ordered GaAs0.5Sb0.5 [#25], -2% biaxial strain in the (001) plane | GGA-PBE | average volume per atom: 26.3 Å³/atom
ordered Sn0.25Ge0.5625Si0.1875 [#156] | GFN1-xTB (tight binding) | average volume per atom: 25.8 Å³/atom
CrCuTe2 [#115], +2% uniaxial strain along [100] | DFT-LDA | magnetic moment per atom: 0.75 μ_B/atom
Al3NP2 [#156] | B3LYP | calculated band gap: 1.46 eV
In6Te2Se3S [Cm] | HSE06@PBE | calculated lowest direct bandgap: 1.009 eV
Bi2Te [#164], +0.75% biaxial strain in the (0001) plane | DFT-LDA | average volume per atom: 33.1 Å³/atom
AlBiO3 [#12] | GGA-PBE | average volume per atom: 13.0 Å³/atom
CuLi3 [#221] | r2SCAN meta-GGA | average volume per atom: 15.0 Å³/atom
Cl6SnTl2 [#225], +0.8% biaxial strain in the (110) plane | HSE06@PBE | calculated lowest direct bandgap: 3.733 eV
LaN3Y2 [#164] | MS2 | electron effective mass: 0.16 m0
Ge2Si2TaTi [#5] | GGA-PBEsol | a-axis length: 4.873 Å | b lattice parameter: 8.418 Å | lattice constant c: 4.979 Å | ρ: 8.017 g/cm^3 | mean nearest-neighbour (NN) spacing: 2.574 Å | β (conventional cell): 119.2 deg
ordered Si0.5Ge0.5 [#51] | Tersoff (force field) (remark: without LO-TO splitting) | highest-frequency Γ mode without LO–TO splitting: 511 cm⁻¹ [experiment: Si0.5Ge0.5 (diamond-type random alloy, Fd-3m): highest zone-centre phonon = 490 cm⁻¹ (film, 300 K, Raman scattering)]
CdZnSSe [P3m1] | PBE+D3(BJ) | lowest zone-centre optic mode frequency (negative when imaginary): 33.38 cm⁻¹
ordered W0.25Mo0.75SSe [#156], +1% biaxial strain in the (0001) plane | r²SCAN+rVV10 | hole effective mass mh* harmonically averaged over directions: 0.861 m0
Mn2Co3Ni3 [P-4m2] | PET-OMat-S (machine-learned potential) | second-order elastic constant C44: 133.0 GPa
wurtzite InSb, -1.5% biaxial strain in the (0001) plane | GGA-PBEsol | average volume per atom: 33.9 Å³/atom [experiment: unstrained InSb (F-43m): volume = 34.12 Å³/atom (diffraction)]
MgO3Ti [#148], on the lattice of CdTiO3 | GGA-PBEsol | low-frequency dielectric constant: 29.4 [experiment: unstrained MgO3Ti (R-3): static permittivity = 16.5 (ceramic, microwave frequency, sintered at 1350 C, slow cooled)]
TiNbN2 [P4/mmm], -2.4% biaxial strain in the (001) plane | PET-OMAD-S (machine-learned potential) | energy difference ΔE with respect to the unstrained lattice: 24.68 meV atom⁻¹ | average in-plane stress (σxx + σyy)/2 (tensile > 0): -18.01 GPa
ordered Hf0.25Zr0.75O2 [#21] | PET-OMat-S (machine-learned potential) | compression modulus: 175 GPa
CoGeNiSi [#6], -1% uniaxial strain along [001] | MACE-MPA-0 (machine-learned potential) | average volume per atom: 12.6 Å³/atom
PbCaSn2O6 [P4/mmm] | r²SCAN+rVV10 | ΔEf: -2.01 eV per atom
FeNi2Sn3 [#65] | GGA-PBEsol | ΔEf: -0.20 eV per atom
Hf2N4WZr [#10] | r²SCAN+rVV10 (remark: doubtful: it includes the strain energy of another functional's geometry) | ΔEf: -1.57 eV per atom
N3Sc2Y [#71] | rev-vdW-DF2 | lowest zone-centre optic mode frequency (negative when imaginary): 136.9 cm⁻¹